{"compound": "CsOH", "space_group": "Cmc21", "method": "revPBE", "computed E_g [eV]": 2.37}
{"compound": "2H-SnS2", "space_group": "P-3m1", "method": "r2SCAN+D3", "computed E_g [eV]": 1.76, "experimental value": "band gap = 2.2 eV (n-type)"}
{"compound": "YAG (Y3Al5O12)", "space_group": "Ia-3d", "system": "on the r2SCAN structure", "method": "HSE06", "computed E_g [eV]": 6.26, "experimental value": "band gap = 8.0 eV"}
{"compound": "Ti3O7H2", "space_group": "C2/m", "system": "on the r2SCAN+rVV10 structure", "method": "HSE06", "computed E_g [eV]": 4.78, "experimental value": "Ti3O7H2 (layered trititanate, C2/m): band gap = 3.65 eV (nanostructure, UV-vis diffuse reflectance)"}
{"compound": "Bi2Mg2Ca", "space_group": "P-3m1", "system": "on the r2SCAN+rVV10 structure", "method": "PBE0", "computed E_g [eV]": 1.63}
{"compound": "PtS", "space_group": "P42/mmc", "system": "on the r2SCAN structure", "method": "an optimally tuned hybrid with spin-orbit coupling", "computed E_g [eV]": 1.35, "experimental value": "band gap = 1.4 eV (powder, diffuse reflectance)"}
{"compound": "monoclinic GaTe", "space_group": "C2/m", "method": "BLYP", "remark": "it relaxed far from the starting structure", "computed E_g [eV]": 1.27, "experimental value": "band gap = 1.7 eV (monoclinic)"}
{"compound": "beta-FeSO4", "method": "revPBE", "computed E_g [eV]": 0.44}
{"compound": "Eu2O2(SO4)", "space_group": "C2/c", "method": "B3LYP", "computed E_g [eV]": 2.82}
{"compound": "hexagonal LaBr3", "system": "on the r2SCAN+rVV10 structure", "method": "r2SCANh", "computed E_g [eV]": 4.57, "experimental value": "band gap = 5.9 eV"}
{"compound": "Nb3Se5Cl7", "space_group": "P21/m", "system": "on the r2SCAN+rVV10 structure", "method": "G0W0@r2SCAN", "computed E_g [eV]": 2.24, "experimental value": "band gap = 1.49 eV (monoclinic, 300 K)"}
{"compound": "rock-salt SmTe", "space_group": "Fm-3m", "system": "4f electrons in the valence, on the r2SCAN+U structure", "method": "r2SCAN0", "computed E_g [eV]": 1.72, "experimental value": "band gap = 0.63 eV"}
{"compound": "Sr4V2O21Se6", "space_group": "Fdd2", "method": "MS2", "computed E_g [eV]": 3.03, "experimental value": "band gap = 2.66 eV (powder, UV-vis diffuse reflectance)"}
{"compound": "In4Se3", "space_group": "Pnnm", "method": "HSE06", "computed E_g [eV]": 0.82, "experimental value": "band gap = 0.65 eV (approximate)"}
{"compound": "YNaTe4O10", "space_group": "P42/nbc", "method": "PBEsol", "computed E_g [eV]": 3.08}
{"compound": "inverse spinel NiFe2O4", "space_group": "Imma", "system": "on the r2SCAN+U structure", "method": "r2SCANh", "computed E_g [eV]": 2.05}